PBE gives tetragonal Sn₂PbMg₂S₅ in I4/mmm (remark: doubtful: the gap is so narrow that the bands may be crossed or inverted) a calculated band gap of 0.04 eV.
PBEsol predicts that CuAl in Pm-3m (on the lattice of NiAl) has a calculated band gap of 0.00 eV. Measurements on unstrained CuAl (body-centered orthorhombic) find a band gap of 0 eV (metallic, no gap).
PBE gives rhombohedral MoReNa₂O₆ in R3̄ (+2.4% shear, axes [11̄00] and [0001]) a calculated band gap of 0.00 eV.
LDA gives cubic InCuPdCo in F4̄3m a calculated band gap of 0.00 eV.
HSE06@PBE predicts that monoclinic SnMg₂GeO₆ in Cm has a calculated band gap of 2.02 eV.
HSE06@PBE gives triclinic Hg₅CdSe₆ in P1 a calculated band gap of 1.39 eV.
PBEsol predicts that tetragonal InScY₂N₄ in I4̄m2 has a calculated band gap of 0.70 eV.
GLLB-SC predicts that trigonal Al₂GaSb₃ in P3m1 has a calculated band gap of 0.80 eV.
PBE0@PBE predicts that trigonal Cd₆S₃Se₂Te in P31m (+1.5% [11̄00] uniaxial strain) has a calculated band gap of 1.98 eV.
GW (G0W0@PBE) gives NaCu3O2 in R-3m (at 2.5 GPa) a calculated band gap of 2.54 eV.
LDA predicts that monoclinic InS in C2/m (biaxially strained by +2% in the (010) plane) has a calculated band gap of 0.52 eV. Experiment gives unstrained InS (orthorhombic, Pnnm) a band gap of 1.9 eV.
vdW-DF-cx gives tetragonal Ba₄ScSbTa₂O₁₂ in P4/mmm a calculated band gap of 0.00 eV.
PBEsol gives rhombohedral In₂PSb in R3m (+1.5% [0001] uniaxial strain) a calculated band gap of 0.00 eV.
PBEsol predicts that monoclinic SnHfCd₄O₈ in P2/m (biaxially strained by -0.5% in the (010) plane) has a calculated band gap of 0.76 eV.
LDA gives wurtzite GeC in P6₃mc (initial structure: wurtzite) a calculated band gap of 2.27 eV.
r2SCAN+D3(BJ) predicts that hexagonal InTe in P6₃/mmc has a calculated band gap of 0.50 eV. Experimentally, InTe (P63/mmc) has a band gap of 2.1 eV (film, 1 layer, scanning tunnelling spectroscopy).
WC predicts that orthorhombic Zr₂InYN₄ in Cmmm has a calculated band gap of 0.00 eV.
HSE06@PBE predicts that hexagonal ZnSe has a calculated band gap of 2.45 eV. When it is measured, the band gap is 2.8 eV (wurtzite).
r2SCAN+rVV10 predicts that ZrTiBr3Cl3 in P31m (+1% biaxial strain in the (0001) plane) has a calculated band gap of 0.00 eV.
HSE06@PBE gives Na2KTlF6 in Fm-3m a calculated band gap of 5.29 eV.
HSE06@PBE predicts that rhombohedral MoSTe in R3m (biaxially strained by -1.6% in the (0001) plane) has a calculated band gap of 0.94 eV.
PBE0@PBE predicts that rhombohedral In₂TeSe in R3m (under 4 GPa) has a calculated band gap of 1.17 eV.
GW (G0W0@PBE) predicts that orthorhombic GeSiO₄ in Cmmm (uniaxial strain ∥ [100]: +2%, transverse dimensions constant) has a calculated band gap of 4.80 eV.
PBE+D3 gives monoclinic GaInO₃ in Cm (-2.4% [010] uniaxial strain) a calculated band gap of 1.13 eV. As measured, unstrained GaInO3 (β-Ga2O3 type, C2/m) has a band gap of 3.3 eV (approximate).
PBEsol predicts that trigonal AlGaInN₃ in P3m1 (+1.2% [0001] uniaxial strain) has a calculated band gap of 0.72 eV.
HSE06 predicts that SnPtS3Se in P3m1 (remark: doubtful: the step to a band edge, which was taken from another method's bands, may not hold here) has a calculated band gap of 1.15 eV.
TPSS predicts that orthorhombic PtGe in Pnma (keeping the NiGe lattice) has a calculated band gap of 0.00 eV. When unstrained PtGe (phase not stated) is measured, the band gap is 0 eV (a metal, no gap).
HSE06 gives B1 PbTe a calculated band gap of 1.01 eV. In the lab, it shows a band gap of 0.3 eV (approximate).
PBEsol+D3(BJ) gives orthorhombic AlIn₄Sb₅ in Imm2 (under 1 GPa) a calculated band gap of 0.30 eV.
HSE06@PBE gives orthorhombic SrBaF₄ in Imma a calculated band gap of 8.36 eV.
HSE06@PBE predicts that 3R-MoS2 in R3m (+1.5% biaxial strain in the (0001) plane) has a calculated band gap of 1.15 eV.
PBEsol+SOC gives Ge7Se6Te in C2/m (remark: doubtful: the gap is so narrow that the bands may be crossed or inverted) a calculated band gap of 0.04 eV.